Calculated properties

rhombohedral Ca4Ag2Ga (R-3m), (10-11) surface, 8.8 Å thick film
functional: HSE06
remark: doubtful: it includes the strain energy of another functional's geometry
surface energy σ: 0.6 J/m2

orthorhombic Ir3RhSn2 (Pmn21)
functional: r²SCAN
average distance d_avg from Ir to the 13 nearest atoms: 2.886 Å

tetragonal Sc4AsTe3 (I4/mmm), (100) surface, 11.4 Å thick film
functional: r²SCAN+SOC
density of states N(E) averaged over approximately EF ± 0.2 eV: 0.734 states/eV per atom

tetragonal BaAl2S4 (I422)
functional: MACE-MPA-0 (machine-learned potential)
bulk modulus: 34 GPa

HfTe3 (P21/m), I substituting for Te (site 1 of 3), 1 in 24
functional: HSE06+D3(BJ)
remark: doubtful: it includes the strain energy of another functional's geometry
energy of substitution: -0.4 eV

monoclinic ordered GeS0.5Te0.5 (P21/m), (010) surface, 10.0 Å thick film
functional: HSE06
calculated minimum direct band gap: 1.327 eV

Y5NiSe4 (I4/m), Br substituting for Se, 1 in 12
functional: HSE06
density of states N(E) averaged over approximately EF ± 0.4 eV: 0.422 states/eV per atom

cubic Ba2Ir3O9 (I23), Ru_Ir, site fraction 1/6
functional: r²SCAN
density of states N(E) averaged over approximately EF ± 0.4 eV: 0.520 states/eV per atom

tetragonal Pd6AgBi (P4/mmm), neutral V_Bi, 32-atom simulation cell, with respect to the elemental phases
functional: PET-OMat-S (machine-learned potential)
defect formation energy: 2.8 eV

monoclinic In8Te2Se3S3 (Cm), two-dimensional structure, 2 monolayers
functional: LDA
remark: doubtful
VBM depth below vacuum: 5.5 eV

rhombohedral Ti2V3Fe (R-3m), neutral Ti_V, 24-atom supercell
functional: HSE06
density of states N(E) averaged over approximately EF ± 0.4 eV: 0.739 states/eV per atom

orthorhombic Nb3TeSe (Fmm2)
functional: rev-vdW-DF2
formation energy: -0.5 eV atom⁻¹

MgZnO2 (Pmma), (100) surface, 6.4 Å film
functional: HSE06
calculated minimum direct band gap: 3.897 eV
measured: MgZnO2 (alloy, P63mc): band gap = 4.5 eV (film)

orthorhombic IrNi6CuAg4 (Imm2)
functional: r²SCAN
density of states N(E) averaged over approximately EF ± 0.4 eV: 0.929 states/eV per atom
electron spin polarization in an energy window around EF: -55.12 %
largest local spin magnetic moment μ_spin: 0.860 μ_B

HfZrSnS6 (R3)
functional: rVV10
Hill-averaged shear modulus GH: 19.98 GPa
Hill-averaged Young's modulus: 50.67 GPa
elastic constant C11: 114.1 GPa
elastic constant C12: 33.54 GPa
elastic constant C13: 12.62 GPa

ordered Sc2In0.5Al0.5, (11-20)-oriented slab, film thickness ~7 Å
functional: LDA
density of states N(E) averaged over approximately EF ± 0.2 eV: 1.423 states/eV per atom